DFT results

YW6P4Cl4 (P-1); DFT (PBE); lattice constant a: 6.548 Å; lattice constant b: 6.565 Å; lattice constant c: 6.594 Å; density: 8.573 g/cm³; mean distance to the nearest neighbour: 2.487 Å; shortest distance from W to its first shell of neighbours: 2.448 Å
TaMoCSi (R3m), +0.8% biaxial strain in the (0001) plane; DFT (r2SCAN); lattice constant a: 3.131 Å; lattice constant c: 19.27 Å; density: 9.654 g/cm³; mean distance to the nearest neighbour: 2.277 Å; shortest distance from Mo to its first shell of neighbours: 2.116 Å; longest distance from Mo to its first shell of neighbours: 2.116 Å
Zr2Al3C4 (P63/mmc, hexagonal); DFT (PBE); lattice constant a: 3.357 Å; lattice constant c: 22.29 Å; density: 4.754 g/cm³; mean distance to the nearest neighbour: 2.117 Å; shortest distance from Al to its first shell of neighbours: 1.938 Å; longest distance from Al to its first shell of neighbours: 2.058 Å; vs experimental value: Zr2Al3C4 (P63/mmc): a = 3.34 Å (film, in-plane X-ray diffraction); Zr2Al3C4 (P63mc): density = 4.73 g/cm³ (ceramic)
NaZn2Al2 (I4/mmm, tetragonal); DFT-LDA; lattice constant a: 3.903 Å; lattice constant c: 11.91 Å; density: 3.803 g/cm³; mean distance to the nearest neighbour: 2.669 Å; shortest distance from Na to its first shell of neighbours: 3.050 Å; longest distance from Na to its first shell of neighbours: 3.050 Å
Cd4Ca4As3PCl4 (P-6m2, hexagonal); DFT (PBE); lattice constant a: 9.379 Å; lattice constant c: 6.060 Å; density: 3.624 g/cm³; mean distance to the nearest neighbour: 2.690 Å; shortest distance from P to its first shell of neighbours: 2.639 Å; longest distance from P to its first shell of neighbours: 2.639 Å
LaFe2AsN (Cmcm, orthorhombic); DFT (PBEsol); lattice constant a: 3.829 Å; lattice constant b: 10.70 Å; lattice constant c: 6.826 Å; density: 8.067 g/cm³; mean distance to the nearest neighbour: 2.060 Å; shortest distance from As to its first shell of neighbours: 2.407 Å; vs experimental value: a = 3.799, b = 11.115, c = 7.187 Å (300 K, powder X-ray diffraction, on the paper's own axes)
α-Nb2C (Pnma, orthorhombic); DFT (PBEsol); lattice constant a: 10.85 Å; lattice constant b: 3.068 Å; lattice constant c: 4.942 Å; density: 7.986 g/cm³; mean distance to the nearest neighbour: 2.163 Å; shortest distance from Nb to its first shell of neighbours: 2.163 Å; vs experimental value: Nb2C (Mo2C type, hexagonal, P63/mmc): density = 7.85 g/cm³ (calculated from the lattice)
Co2Pt2PdNi (C2/m, monoclinic), (001) plane strained biaxially by +0.5%; DFT (PBE); lattice constant a: 8.325 Å; lattice constant b: 3.833 Å; lattice constant c: 5.287 Å; density: 13.85 g/cm³; mean distance to the nearest neighbour: 2.631 Å; shortest distance from Pt to its first shell of neighbours: 2.627 Å
La4Ni3O8 (I4/mmm, tetragonal), (001) plane strained biaxially by +2%; DFT (PBE); lattice constant a: 4.045 Å; lattice constant c: 26.04 Å; density: 6.702 g/cm³; mean distance to the nearest neighbour: 2.188 Å; shortest distance from La to its first shell of neighbours: 2.381 Å; longest distance from La to its first shell of neighbours: 2.658 Å; vs experimental value: unstrained La4Ni3O8 (I4/mmm): a = 3.971, c = 26.106 Å (diffraction)
GaSe (I4/mcm, tetragonal), uniaxial strain ∥ [110]: +1.2%; DFT (r2SCAN); lattice constant a: 7.827 Å; lattice constant c: 6.255 Å; density: 5.155 g/cm³; mean distance to the nearest neighbour: 2.603 Å; shortest distance from Ga to its first shell of neighbours: 2.427 Å; longest distance from Ga to its first shell of neighbours: 3.319 Å; vs experimental value: unstrained GaSe (hexagonal, layered): density = 5.03 g/cm³
C54 TiSi2 (Fddd), at 1.5 GPa; DFT (PBEsol); lattice constant a: 4.746 Å; lattice constant b: 8.151 Å; lattice constant c: 8.476 Å; density: 4.215 g/cm³; mean distance to the nearest neighbour: 2.516 Å; shortest distance from Si to its first shell of neighbours: 2.510 Å; vs experimental value: TiSi2 (C54, Fddd) at ambient pressure: density = 4.04 g/cm³; TiSi2 (Fddd): a = 4.8, b = 8.27, c = 8.55 Å (quoted from Rosenkranz and Frommeyer, on the paper's own axes)
TiMo5 (P2/m, monoclinic); DFT (PBEsol); lattice constant a: 2.736 Å; lattice constant b: 4.413 Å; lattice constant c: 7.620 Å; density: 9.521 g/cm³; mean distance to the nearest neighbour: 2.685 Å; β of the conventional cell: 90.39 °
Zr2Ni2ZnGe (Amm2, orthorhombic), uniaxial strain ∥ [010]: +2%; DFT (PBE); lattice constant a: 8.154 Å; lattice constant b: 5.232 Å; lattice constant c: 8.768 Å; density: 7.776 g/cm³; mean distance to the nearest neighbour: 2.609 Å; shortest distance from Zr to its first shell of neighbours: 2.793 Å
Ca2H2ClBr (P4mm), -1% biaxial strain in the (001) plane; PBE+D3(BJ); lattice constant a: 3.768 Å; lattice constant c: 7.397 Å; density: 3.123 g/cm³; mean distance to the nearest neighbour: 2.493 Å; shortest distance from H to its first shell of neighbours: 2.264 Å; longest distance from H to its first shell of neighbours: 2.313 Å
27R-SiC, uniaxial strain ∥ [0001]: +3%; DFT (PBEsol); lattice constant a: 3.071 Å; lattice constant c: 70.04 Å; density: 3.143 g/cm³; mean distance to the nearest neighbour: 1.892 Å; shortest distance from C to its first shell of neighbours: 1.891 Å; longest distance from C to its first shell of neighbours: 1.938 Å; vs experimental value: unstrained SiC (27R, R3m): a = 3.08, c = 68 Å, density = 3.21 g/cm³
Fe5Co4Pd (P4/mmm), +2% biaxial strain in the (001) plane; DFT (PBE); lattice constant a: 2.853 Å; lattice constant c: 14.88 Å; density: 8.518 g/cm³; mean distance to the nearest neighbour: 2.486 Å; shortest distance from Pd to its first shell of neighbours: 2.684 Å; longest distance from Pd to its first shell of neighbours: 2.853 Å
Nb2Mo2S5Se3, two-dimensional (2D) nanosheet; DFT (PBE); lattice constant a: 3.327 Å; lattice constant b: 11.51 Å; mean distance to the nearest neighbour: 2.463 Å; height between the outermost atoms: 3.472 Å; shortest distance from Mo to its first shell of neighbours: 2.414 Å; longest distance from Mo to its first shell of neighbours: 2.569 Å
cubic perovskite GeTiO3, at p = 3 GPa; DFT (PBE); lattice constant a: 3.862 Å; density: 4.858 g/cm³; mean distance to the nearest neighbour: 2.091 Å; mean distance from the Ge site to its 12 nearest neighbours: 2.731 Å
Li2VTe2 (P-4m2, tetragonal); DFT (PBE); lattice constant a: 4.521 Å; lattice constant c: 6.545 Å; density: 3.973 g/cm³; mean distance to the nearest neighbour: 2.765 Å
Co4Pt3Pd (Pmmm, orthorhombic), at p = 4 GPa; DFT (PBEsol); lattice constant a: 2.635 Å; lattice constant b: 5.273 Å; lattice constant c: 7.281 Å; density: 15.22 g/cm³; mean distance to the nearest neighbour: 2.603 Å; shortest distance from Co to its first shell of neighbours: 2.601 Å
TiWGe (P-62m, hexagonal), (11-20) plane strained biaxially by +1%; DFT (r2SCAN); lattice constant a: 7.061 Å; lattice constant c: 3.340 Å; density: 10.63 g/cm³; mean distance to the nearest neighbour: 2.594 Å; shortest distance from W to its first shell of neighbours: 2.498 Å; longest distance from W to its first shell of neighbours: 2.623 Å
Si5Ge7 (Cm, monoclinic); DFT (PBEsol); lattice constant a: 14.64 Å; lattice constant b: 3.929 Å; lattice constant c: 9.400 Å; density: 4.145 g/cm³; mean distance to the nearest neighbour: 2.398 Å; β of the conventional cell: 106.0 °
NiAgCu4 (Cm); DFT (PBE); lattice constant a: 8.296 Å; lattice constant b: 3.694 Å; lattice constant c: 5.256 Å; density: 9.130 g/cm³; mean distance to the nearest neighbour: 2.558 Å; β of the conventional cell: 108.2 °
NbCo (Pm-3m, cubic), uniaxial strain ∥ [111]: -0.5%; DFT (PBEsol); lattice constant a: 3.033 Å; density: 9.033 g/cm³; mean distance to the nearest neighbour: 2.615 Å; shortest distance from Nb to its first shell of neighbours: 2.615 Å; longest distance from Nb to its first shell of neighbours: 2.631 Å; mean transverse strain: 0.191 %